| Compound | Space group | System | Theory | Remark | Result | observed |
|---|---|---|---|---|---|---|
| ordered PbZr0.5Ti0.5O3 | Imm2 | - | rSCAN | doubtful: the cell's symmetry or starting geometry may have kept it from a lower structure | calculated E_g^dir 3.150 eV | - |
| SiS2 | P63/mmc | - | PBE+D3(BJ) | - | mass density 2.927 g/cc; nearest-neighbor distance averaged over all atoms 2.355 angstrom; cell parameter a 3.207 angstrom; c-axis lattice parameter 11.74 angstrom; smallest separation between any silicon atom and another atom 2.355 angstrom | SiS2 (Ibam): density = 2020 kg/m³ (298 K) |
| ScFeRh | Imma | - | PBE | - | magnetic moment per atom 0.69 μB/atom | - |
| L10 PdCo | - | +2% biaxial strain in (001), no Poisson relaxation | vdW-DF | - | magnetic moment per atom 1.10 μB/atom | unstrained PdCo (Fm-3m): saturation moment per atom = 1.16 μB (extrapolated to 0 K and infinite field, magnetic induction) |
| ordered Mg0.125Zn0.875O | R3m | (10-10) plane strained biaxially by -0.5% | PBE | - | atomic volume 12.3 Å3/atom | - |
| L21 Fe2MnSi | - | +2.4% uniaxial deformation along [111] | MACE-MPA-0 (machine-learned potential) | - | atomic volume 11.0 Å3/atom | unstrained Fe2MnSi (Fm-3m): volume = 10.92 Å³/atom (diffraction) |
| TaScLa2O7 | Cmmm | lattice fixed to that of La2LuTaO7 | HSE06 | - | calculated band gap 4.24 eV | - |
| Cd2OTe | P3m1 | - | r2SCAN | - | mean density of states in a window of roughly ±0.2 eV centred on E_F 0.230 states/eV per atom; mean carrier speed at the Fermi energy 3.556 10⁵ m/s | - |